Simulation summary

GGA-PBEsol predicts that a two-dimensional (2D) nanosheet of MoSSe (P-3m1, #164) (2L) has an ionization energy of 4.62 eV. GGA-PBEsol gives SnGe2O6 (C2, #5) a mean electron mass of 0.38 m_e. GGA-PBEsol gives a neutral Ni vacancy in C15 ScNi2 (24-atom supercell) a density of states within about 0.4 eV of the Fermi level of 0.808 states/eV per atom. WC predicts that a (0001) slab of hexagonal germanium dioxide (9.4 Å slab) has a surface energy of 1.01 J/m2. PBE0@PBE gives ZrSn2S3Se3 (Cm, #8) a calculated band gap of 1.81 eV. GGA-PBEsol gives a N-on-O substitution in α-boron suboxide (x_N = 12.5%) a net spin moment of the cell of 0.926 μB and a largest spin moment on one atom of 0.171 μB. mBJ predicts that a Zn-on-B substitution in c-boron nitride (1/27 substitution) has a calculated widest gap near the Fermi level of 5.015 eV and a calculated gap between filled and empty levels of 0.000 eV. Experimentally, undoped BN (zinc blende, F-43m) has a band gap of 6.2 eV (soft x-ray emission spectroscopy). GGA-PBEsol gives a neutral Zn vacancy (site 2 of 2) in CdZn2O3 (P6_3mc, #186) (36-atom supercell) (remark: doubtful: the moment doesn't fit the electron count, so bands are partly filled on this k-mesh) a net spin moment of the cell of 1.17 μB and a largest spin moment on one atom of 0.205 μB. r2SCAN+D3(BJ) gives a sheet of SnSSe (P21/m) (1 layer) a cleavage energy of 0.28 J/m2. GGA-PBE predicts that the (110) surface of NaAgO (F-43m) (7.9 Å film) has a work function of 3.21 eV. RPBE predicts that HfZrSiGeO8 (I-4m2, #119) has an energy of formation of -2.66 eV/atom. PBE+D3(BJ) gives a two-dimensional (2D) nanosheet of ordered SnS1.5Se0.5 (Cm, #8) (3L) a calculated smallest direct gap of 0.941 eV. r²SCAN gives a (110) slab of RuGe (Pm-3m, #221) (17.0 Å slab) a surface energy of 1.36 J/m2. GGA-PBE gives an Al-on-Cd substitution in Cd4SnSiO8 (F-43m, #216) (x_Al = 12.5%) a calculated widest gap near the Fermi level of 0.290 eV and a calculated gap between filled and empty levels of 0.000 eV. GGA-PBEsol gives Hf2ZrTiN4 (R3m, #160) a density of states within about 0.4 eV of the Fermi level of 0.324 states/eV per atom. HSE06@PBE predicts that GeZrO4 (Cmmm, #65) has a calculated smallest direct gap of 3.210 eV.